First-principles data

- ordered HfS1.2Se0.8 [Cm], -3% biaxial strain in the (001) plane: PBE+D3(BJ) (remark: doubtful: the gap is so narrow that the bands may be crossed or inverted) computed band gap 0.09 eV; vs expt.: unstrained HfS1.2Se0.8 (alloy, CdI2-type layered hexagonal, P-3m1): band gap 1.66 eV (300 K, optical absorption)
- Pb2SnS2Te [Immm]: mBJ computed band gap 0.26 eV
- Ni2Al5 [I4/mmm], -1.2% uniaxial strain along [110]: DFT-PBE computed band gap 0.00 eV
- ordered W0.5Mo0.5Se0.5S0.5Te [P3m1]: PBEsol+SOC computed band gap 0.44 eV
- CsCuO [Cmcm]: RPBE+D3 computed band gap 1.20 eV
- CsLaS2 [R-3m], +1.5% shear strain between [0001] and [1-100]: DFT-PBE computed band gap 2.51 eV
- HfSnS4 [C2/m]: LAK computed band gap 0.56 eV
- LiVNbO4 [P4322]: DFT (LDA) (remark: not the ground state) computed band gap 0.00 eV
- zinc-blende indium monoarsenide, +1% biaxial strain in the (110) plane: DFT-PBE computed band gap 0.00 eV; vs expt.: unstrained InAs (zinc blende, F-43m): band gap 0.36 eV
- 6H-SiC [P63mc]: PW91 computed band gap 2.05 eV; vs expt.: band gap 3.02 eV (6H, 298 K)
- tetragonal perovskite barium metatitanate, +1% uniaxial strain along [001], other dimensions held: hybrid DFT (HSE06) computed band gap 3.30 eV; vs expt.: unstrained BaTiO3 (perovskite, P4mm): band gap 3.3 eV (approximate)
- tungsten sulfide selenide (WSeS), 2D sheet, +0.75% uniaxial strain along a shortest lattice vector: HSE06@PBE computed band gap 2.13 eV
- ordered Sn0.25Ge0.25Si0.5O2 [Pm], -2% biaxial strain in the (010) plane: HSE06@PBE computed band gap 4.15 eV
- ordered Hf0.25Zr0.75O2 [Immm]: DFT-PBEsol computed band gap 3.56 eV
- GeSi2 [P-3m1], -2.4% biaxial strain in the (0001) plane: hybrid DFT (HSE06) computed band gap 0.70 eV
- ScAlN2 [P4/mmm], -1.5% biaxial strain in the (100) plane: hybrid DFT (HSE06) computed band gap 1.73 eV
- ordered WS1.25Te0.75 [Pm], at 3 GPa: HSE06@PBE (remark: doubtful: the step to a band edge, which was taken from another method's bands, may not hold here) computed band gap 0.76 eV
- Ga3AsSb2 [Imm2], +1.8% shear strain between [010] and [001]: PBE0 computed band gap 1.33 eV
- SrCl2 [P42/mnm]: DFT-PBE computed band gap 5.26 eV; vs expt.: SrCl2 (Fm-3m): band gap 7.5 eV
- ordered Cd0.5Zn0.5SiO3 [R3], -3% uniaxial strain along [1-100]: DFT (r2SCAN) computed band gap 3.71 eV
- KBiNb2O6 [P4/mmm], at 2.5 GPa: RPBE computed band gap 0.00 eV
- ZrPt3Si3Ge [Pm], +2% biaxial strain in the (001) plane, other dimensions held: LAK computed band gap 0.00 eV
- ordered CuIn0.5Al0.5O2 [P-31m]: hybrid DFT (HSE06) computed band gap 2.29 eV
- SnSi4C3Ge2 [R3m], at 4.5 GPa: r²SCAN+rVV10 computed band gap 0.00 eV
- high quartz (silicon(IV) oxide): hybrid DFT (HSE06) computed band gap 7.34 eV; vs expt.: SiO2 (phase not stated): band gap 9.0 eV (300 K)
- ordered Ge0.5Sn0.5O2 [Cmmm]: DFT (LDA) computed band gap 1.23 eV
- Si2GeO6 [C2], +0.8% biaxial strain in the (001) plane: DFT (r2SCAN) computed band gap 5.48 eV
- SnCdO2 [P4mm]: DFT-PBEsol computed band gap 0.46 eV
- orthorhombic zinc germanium dinitride, -1.5% biaxial strain in the (001) plane: HSE06@PBE computed band gap 3.23 eV; vs expt.: unstrained ZnGeN2 (Pna21): band gap 3.2 eV (powder, diffuse reflectance at room temperature)
- Sc2SeTe2, sheet, +2.4% uniaxial strain in its plane, at right angles to a shortest lattice vector, other dimensions held: DFT-PBE computed band gap 0.77 eV
- Co3PtNi3 [R3m], +2% uniaxial strain along [0001], other dimensions held: DFT-PBEsol computed band gap 0.00 eV
- MnCoSn2 [Fm-3m], -2.4% biaxial strain in the (111) plane, other dimensions held: WC (remark: not the ground state) computed band gap 0.00 eV